DFT results

| crystal | symmetry | system | method | remark | result | experimental value |
|---|---|---|---|---|---|---|
| γ-copper iodide | #216 | at 2 GPa | PBE+D3 | - | V/N 27.0 Å³ per atom | CuI (F-43m) at ambient pressure: volume = 27.74 Å³/atom (diffraction) |
| TiW | #65 | +1.6% (010) biaxial strain | MACE-MPA-0 (machine-learned potential) | - | frequency of the lowest Γ-point optical mode (negative values denote imaginary frequencies) 136.0 1/cm | - |
| Br3Li6N | #12 | - | PBE+D3(BJ) | - | calculated band gap Eg 2.40 eV | - |
| BaO6SrZr2 | #38 | - | HSEsol | - | calculated Eg (direct) 5.097 eV | - |
| Sn4GeSi3 | R3m | -1% biaxial strain in the (0001) plane | GFN1-xTB (tight binding) | - | V/N 27.5 Å³ per atom | - |
| B4GeZn | #47 | at 9 GPa | r²SCAN | - | DOS within ~0.2 eV of EF 0.174 states/eV per atom | - |
| magnesium zirconate | #140 | - | SevenNet-0 (machine-learned potential) | - | E_form -2.71 eV/atom | - |
| NiScSn | #62 | - | GGA-PBE | - | a 6.660 Å; unit-cell parameter b 4.381 Å; c-axis lattice parameter 7.503 Å | a = 6.625, b = 4.333, c = 7.536 Å (diffraction, on the paper's own axes) |
| rutile MgF2 | P42/mnm | +3% biaxial strain in the (001) plane, other dimensions held | GGA-PBE | - | frequency of the lowest Γ-point optical mode (negative values denote imaginary frequencies) 109.2 1/cm; average high-frequency dielectric constant 1.959 | unstrained MgF2 (rutile, P42/mnm): electronic permittivity = 1.91 |
| AgLiSe | #129 | (001) in-plane biaxial strain of +2%, no out-of-plane cell relaxation | GGA-PBEsol | - | E_strained − E_unstrained 4.822 meV atom⁻¹; half-trace of the in-plane stress tensor (compression negative) 2.212 GPa | - |
| CoPtRuSi6 | #44 | +0.75% (100) biaxial strain | LAK | - | calculated band gap Eg 0.00 eV | - |
| InGaP2 | P-4m2 | on the lattice of InGaAs2 | SevenNet-0 (machine-learned potential) | - | elastic constant C44 28.99 GPa; Poisson's ratio from the Hill-averaged bulk and shear moduli 0.145; vL (polycrystal) 4.258 km/s; transverse elastic wave velocity in the polycrystal 2.744 km/s; Debye temperature ΘD from the average sound velocity 300.3 K | - |
| sodium yttrium oxide | #166 | - | GGA-PBE | without LO-TO splitting | highest optical phonon frequency at Γ 467 1/cm | - |
| ZrTa2WN4 | Cmmm | at 3 GPa | WC | - | DOS within ~0.2 eV of EF 0.419 states/eV per atom | - |
| Cd4Mg3ZnTe8 | I-4m2 | at 0.5 GPa | GGA-PBE | - | harmonic mean of the directional hole effective masses 0.250 m_0 | - |
| Cd2InPO2 | I4/mmm | - | GGA-PBEsol | - | theoretical density 6.466 g/cm³; mean nearest-neighbor separation 2.315 Å; a 4.207 Å; c-axis lattice parameter 11.68 Å; mean distance between the cadmium site and the 4 closest atoms 2.243 Å | - |